Computed values

When MnTe (R-3m) is calculated with DFT (LDA), the average volume per atom is 22.4 Å^3/atom. Measurements on MnTe (P63/mmc) find a volume of 25.08 Å³/atom (diffraction).
We ran DFT-PBE on FeSi-type CoGe and found that its average volume per atom is 12.5 Å^3/atom.
We ran PET-OMAD-S (machine-learned potential) on NbMo4 (R-3m) and found that its average volume per atom is 16.2 Å^3/atom.
When RbVReO6 (Ima2) is calculated with PBE+U, the average volume per atom is 15.7 Å^3/atom.